Simulation summary

compound; space group; system; theory; result; measured
La₂ZrS₅; Pnma, no. 62; structure from r2SCAN relaxation; G0W0@r2SCAN; computed band gap E_g 2.26 eV; -
half-Heusler MnNiSb; F-43m, no. 216; -; BEEF-vdW; "spin moment of manganese 3.74 Bohr magnetons; spin moment of nickel 0.23 Bohr magnetons"; ordered moment 3.79 μB (for Mn, 15 K, polarized neutron scattering), ordered moment 0.19 μB (for Ni, at 15 K, by polarised neutron scattering)